Computed values

According to LDA, InCo2U2 (P4/mbm, #127) has a calculated VBM–CBM gap of 0.00 eV.

According to HSEsol, the (11-20) surface plane of Zn3Hg2Te5 (R3m, #160) (film 8.8 angstroms in thickness) has a calculated VBM–CBM gap of 1.87 eV.

According to PBEsol, Ni2Y2Te (P-6m2, #187) has a calculated VBM–CBM gap of 0.00 eV.

According to PBEsol, the (010) surface plane of SmAsTe (Pnma, #62) (film 4.0 angstroms in thickness) has a calculated VBM–CBM gap of 0.00 eV.

In the lab, NbScO4 (monoclinic wolframite-type, P2/c) shows a band gap of 4.8 eV (powder, UV-vis diffuse reflectance). At the HSE06 level, NbScO4 (I4_1/a, #88) shows a calculated VBM–CBM gap of 4.94 eV.

At the r2SCANh level, InZn2AsN4 (Pmn2_1, #31) shows a calculated VBM–CBM gap of 2.06 eV.

According to v2-sregTM, the (110) surface plane of Ag3Zr2 (I4/mmm, #139) (film 9.5 angstroms in thickness) has a calculated VBM–CBM gap of 0.00 eV.

Measurements on GaTe0.5Se0.5 (alloy, monoclinic, C2/m) find a band gap of 1.8 eV (nanostructure, photoluminescence). At the r2SCAN+D3(BJ) level, an atomically thin sheet of Ga2TeSe (Pnma, #62) (2L) shows a calculated VBM–CBM gap of 1.52 eV.

According to HSE06, the (010) surface plane of Ag2H2F5 (Immm, #71) (film 9.6 angstroms in thickness) has a calculated VBM–CBM gap of 0.00 eV.

Experiment gives WS2 (R3m) an optical gap of 2.0 eV (nanostructure, 1 layer, 295 K, photoluminescence). According to TASK, an atomically thin sheet of rhombohedral WS2 (1-layer slab) has a calculated VBM–CBM gap of 2.04 eV.

At the HSE06 level, the (110) surface plane of Zn3Pd2Ti (P4mm, #99) (film 9.0 angstroms in thickness) shows a calculated VBM–CBM gap of 0.00 eV.

At the rMS-RPBEl level, La2MgSiO6 (I4/m, #87) shows a calculated VBM–CBM gap of 3.78 eV.

According to HSE06, Ba6ZrO8 (Fm-3m) has a calculated VBM–CBM gap of 4.03 eV.

According to HSEsol, the (110) surface plane of In3Ti2 (P4/m, #83) (film 9.5 angstroms in thickness) has a calculated VBM–CBM gap of 0.00 eV.

At the r2SCAN+SOC level, the (11-20) surface plane of Nb3TiCN3 (R3m, #160) (film 4.6 angstroms in thickness) shows a calculated VBM–CBM gap of 0.00 eV.

At the r2SCAN level, the (110) surface plane of GaYb (Pm-3m, #221) (film 5.0 angstroms in thickness) (remark: 4f levels left out) shows a calculated VBM–CBM gap of 0.00 eV.